TaW (space group Cmmm), +1.2% biaxial strain in the (001) plane
functional: PET-OMat-S (machine-learned potential)
strain-induced change in total energy: 4.308 meV per atom
average of the two in-plane principal stresses (tension taken as positive): 3.380 GPa

Ru3PtPdSi5 (space group P4mm)
functional: r2SCAN
heat of formation: -0.43 eV per atom

InCu3O2 (space group R-3m), at 2.5 GPa
functional: PET-OMAD-S (machine-learned potential)
remark: without LO-TO splitting
highest optical phonon frequency at Γ: 595 cm^-1

wurtzite CdTe (space group P6_3mc)
functional: LDA
computed direct gap E_g,dir: 0.734 eV
experiment: CdTe (wurtzite, P63mc): band gap 1.53 eV (nanostructure, micro-photoluminescence)

CoCuGaSb (space group Pmc21), +1% biaxial strain in the (001) plane
functional: PBEsol
near-Fermi-level density of states (DOS, window half-width ≈ 0.2 eV): 0.344 states/eV per atom
strain-induced change in total energy: 1.038 meV per atom
average of the two in-plane principal stresses (tension taken as positive): 1.020 GPa

orthorhombic K3SbS4, +2% biaxial strain in the (001) plane
functional: PBE
average electron effective mass: 0.57 m_0

rock-salt TiN (space group Fm-3m)
functional: RPBE+SOC
single-crystal elastic constant C44: 159.7 GPa
ν (Hill average): 0.224
speed of sound (longitudinal, polycrystalline): 9.735 km s⁻¹
aggregate shear-wave velocity V_S: 5.803 km s⁻¹
θ_D from elastic constants: 894.9 K
experiment: C44 170 GPa (cubic), Poisson's ratio 0.25, longitudinal speed of sound 9.4 km/s (Brillouin scattering), transverse speed of sound 5.72 km/s (Brillouin scattering), Debye temperature 650 K

MnFeCo3Ni3 (space group P4mm), +1% uniaxial strain along [110]
functional: PBEsol
average strain perpendicular to the loading direction: -0.254 %

InBP2 (space group R3m), +1.2% biaxial strain in the (0001) plane
functional: PBE
strain-induced change in total energy: 2.187 meV per atom
average of the two in-plane principal stresses (tension taken as positive): 1.670 GPa

CsCdClI2 (space group Pmmm), +0.5% biaxial strain in the (010) plane
functional: PBE
mean atomic volume: 39.4 Å3/atom

Ta2WRu (space group P4/mmm)
functional: PET-OMat-S (machine-learned potential)
remark: without LO-TO splitting
highest optical phonon frequency at Γ: 205 cm^-1

ScGaN2 (space group R-3m)
functional: r2SCAN
remark: without LO-TO splitting
highest optical phonon frequency at Γ: 682 cm^-1

ReMoO6 (space group Cmmm)
functional: r2SCAN
mean atomic volume: 14.7 Å3/atom

GeSi5N8 (space group I-4), +3% biaxial strain in the (001) plane
functional: PBE
remark: doubtful
average electron effective mass: 0.66 m_0

HgGaAl4Se8 (space group F-43m)
functional: PBEsol
mean atomic volume: 22.5 Å3/atom

ScAlGa6O12 (space group P1), +0.75% biaxial strain in the (001) plane
functional: PET-MAD-S 1.6 (machine-learned potential)
mean atomic volume: 10.8 Å3/atom